First-principles data

B4P2AsSb [Pmm2] (+1% uniaxial strain along [001]) was studied in LDA, where its energy relative to the unstrained structure equals 1.032 meV/atom and its uniaxial stress (tension positive) equals 2.648 GPa. As measured, unstrained BN (hexagonal, AA' stacking, P63/mmc) has a highest zone-centre phonon of 1367 cm⁻¹ (infrared spectroscopy). boron nitride [P-6m2] ((0001) biaxial strain, ε = -2.4%) was studied in LDA (remark: without LO-TO splitting), where its ω_max(Γ) equals 1531 1/cm. Within PBE+U, K2SrMn2F8 [R-3m] is found to have an a-axis lattice constant of 6.392 Å and a lattice parameter c of 20.72 Å. When CuV2O6 (triclinic, P-1) is measured, a = 9.168, b = 3.543, c = 6.478 Å (crystal structure determination, on the paper's own axes). copper(II) metavanadate [P-1] ((010) biaxial strain, ε = -0.75%) was studied in PBEsol, where its a-axis lattice constant equals 3.561 Å, its lattice parameter b equals 4.937 Å, its lattice parameter c equals 6.647 Å, its calculated density equals 3.930 g/cm3, its average distance from each atom to its closest neighbor equals 1.732 Å and its min. V–1NN distance equals 1.662 Å.